Calculated properties

MoTiN$_{2}$ (space group No. 44), ε$_{biax}$ = -2.4% in the (001) plane by DFT (PBEsol) -> volume 9.2 Å3/atom
LuN (space group Fm-3m) by DFT (PBEsol) -> volume 13.1 Å3/atom [measured: volume = 13.53 Å³/atom (diffraction)]
SnCuAg (space group No. 160) by PET-MAD-S 1.6 (machine-learned potential) -> volume 18.1 Å3/atom
zinc-blende ZnS, ε$_{biax}$ = +3% in the (001) plane by PET-OMat-S (machine-learned potential) -> volume 20.7 Å3/atom [measured: unstrained ZnS (F-43m): volume = 20.51 Å³/atom (diffraction)]
GaBPSb (space group P3m1), at 1.5 GPa by DFT (r2SCAN) -> volume 18.9 Å3/atom
rock-salt PbSe (space group Fm-3m) by GFN1-xTB (tight binding) -> volume 26.0 Å3/atom [measured: volume = 28.45 Å³/atom (120 K, diffraction)]
defect chalcopyrite Al$_{2}$ZnSe$_{4}$ by DFT-LDA -> volume 22.9 Å3/atom [measured: volume = 23.58 Å³/atom (diffraction)]
Sc2AlIn5 (space group I4/mmm) by PET-OMAD-S (machine-learned potential) -> volume 21.1 Å3/atom